TiMoC2 in #160
functional: r2SCAN+SOC
volume: 10 Å³/atom

NbNi2 in #71
functional: DFT-PBEsol
lowest ω_opt(Γ) (< 0 if imaginary): 167.7 cm-1

Nb3WSn2 in #38
functional: DFT-PBEsol
D(E) averaged from about 0.2 eV below to about 0.2 eV above EF: 0.534 states/eV per atom
G_Hill: 86.98 GPa
Young's modulus (Voigt–Reuss–Hill average): 224.5 GPa
polycrystalline Poisson's ratio ν (Hill average): 0.290
polycrystalline longitudinal sound velocity: 5.263 km s⁻¹
aggregate shear-wave velocity VS: 2.861 km s⁻¹

RuNiZnGa in #216
functional: PET-OMat-S (machine-learned potential)
polycrystalline longitudinal sound velocity: 5.324 km s⁻¹
aggregate shear-wave velocity VS: 2.711 km s⁻¹
Debye temperature ΘD from the average sound velocity: 384.1 K

ordered MgSe0.5Te0.5 in #123, [100], [001] shear strain component = +3.38%
functional: DD-PBE0
theoretical Eg: 1.2 eV

MgPt5 in #65
functional: EAM (force field)
volume: 15 Å³/atom

AuNi2Zn in I-4m2
functional: DFT-PBEsol
volume: 13 Å³/atom

GaAlO3 in #148
functional: HSE06+BSE
refractive index n at 589 nm with electron-hole interaction: 1.950

NaAl2BiO6 in #146
functional: MACE-MPA-0 (machine-learned potential)
lowest ω_opt(Γ) (< 0 if imaginary): 162.3 cm-1

stannite-type Cu2FeGeSe4
functional: DFT-r2SCAN
volume: 22 Å³/atom

InSbSSe2 in #156
functional: MVS
orientationally averaged effective hole mass (harmonic average): 0.633 m_0

AgSn2Te3 in #71
functional: DFT-PBEsol
volume: 28 Å³/atom

MgNbIrZn in #216
functional: PBEsol+DMFT
largest paramagnetic-state d-shell local moment at long times: 0.000 Bohr magnetons
max. instantaneous d moment: 1.763 Bohr magnetons

Cd2HgZnSe3S in Pmm2
functional: M06-SX
theoretical minimum vertical band gap: 1.288 eV

α-SnS, -1% biaxial strain parallel to (100)
functional: DFT-PBEsol
remark: doubtful: it relaxed to a cell whose proportions differ from the given one's by over 8%
volume: 23 Å³/atom
observed: unstrained SnS (Pnma): volume 24.19 Å³/atom (diffraction)

MgS in #136
functional: DFT-HSE06
theoretical Eg: 4.5 eV